{"compound": "CsKZnSn", "space_group": "Ama2", "method": "PET-OMAD-S (machine-learned potential)", "compression modulus [GPa]": 13}
{"compound": "MgMnSn", "space_group": "P4/nmm", "system": "calcium substituting for magnesium (Ca_Mg), 1-in-8 replacement", "method": "LDA", "density of states within about 0.4 eV of the Fermi energy [states/eV per atom]": 0.624, "spin polarization near the Fermi level [%]": -32.06, "net magnetic moment of the simulation cell (spin only) [μB]": 28.77, "maximum spin magnetic moment on a single atom [μB]": 3.912}
{"compound": "In2SbSe", "space_group": "C2/m", "method": "PBEsol", "Debye temperature from elastic wave velocities [K]": 226.9}
{"compound": "RhPt2Cu5", "space_group": "I4/mmm", "method": "r2SCAN+rVV10", "atomic volume [Å3/atom]": 13}
{"compound": "ordered MoVS1.5Se2.5", "space_group": "Pm", "method": "HSE06+D3(BJ)", "density of states within about 0.4 eV of the Fermi energy [states/eV per atom]": 0.347}
{"compound": "Na2LaSbTeS3", "space_group": "Pm", "method": "PET-OMAD-S (machine-learned potential)", "GH [GPa]": 13.87, "Young's modulus (Voigt–Reuss–Hill average) [GPa]": 35.67, "frequency of the highest optical mode at Γ in the computed cell [1/cm]": 232.5, "ν_VRH": 0.286, "vL (polycrystal) [km s⁻¹]": 3.286, "shear sound speed (polycrystalline) [km s⁻¹]": 1.798}
{"compound": "M'-type ytterbium orthotantalate(010) surface", "system": "t_film = 5.3 Å", "method": "HSE06", "remark": "4f levels left out", "CBM depth below vacuum [eV]": 2.6}
{"compound": "YSi2 (yttrium disilicide)", "space_group": "Fddd", "lab value": "YSi2 (P6/mmm): volume = 17.71 Å³/atom (diffraction)", "method": "PET-OMAD-S (machine-learned potential)", "atomic volume [Å3/atom]": 19}
{"compound": "D022 NbPd3", "method": "HISS", "density of states within about 0.4 eV of the Fermi energy [states/eV per atom]": 0.338}
{"compound": "Zr4ZnGaC2(11-20) surface", "space_group": "P-6m2", "system": "t_film = 8.2 Å", "method": "r2SCAN", "avg. NN distance rNN [Å]": 2.282, "slab thickness d between the centres of the outermost atoms [Å]": 6.563, "closest atom–atom distance [Å]": 2.153}
{"compound": "ordered AlTeBr0.5I0.5", "space_group": "Cm", "system": "bismuth substituting for tellurium (Bi_Te) (site 1 of 2), 1-in-12 replacement", "method": "PBEsol+D3(BJ)", "remark": "doubtful: it includes the strain energy of another functional's geometry", "ΔE_sub [eV]": 1.9}
{"compound": "Sn2TiTe5Se", "space_group": "Cm", "method": "mBEEF", "remark": "doubtful: it includes the strain energy of another functional's geometry", "ΔEf [eV/atom]": -0.3}
{"compound": "PdCu2Au2", "space_group": "C2/m", "method": "r2SCAN", "atomic volume [Å3/atom]": 15}
{"compound": "ZrS3 (zirconium trisulphide)", "space_group": "P2_1/m", "method": "rev-vdW-DF2", "atomic volume [Å3/atom]": 21}
{"compound": "Zr3Te(110) surface", "space_group": "P4/mmm", "system": "t_film = 7.8 Å", "method": "r2SCAN", "avg. NN distance rNN [Å]": 3.027, "slab thickness d between the centres of the outermost atoms [Å]": 5.729, "closest atom–atom distance [Å]": 2.955}
{"compound": "KCl2(001) surface", "space_group": "C2/m", "system": "t_film = 8.8 Å", "method": "HSE06", "calculated direct band gap [eV]": 4.162}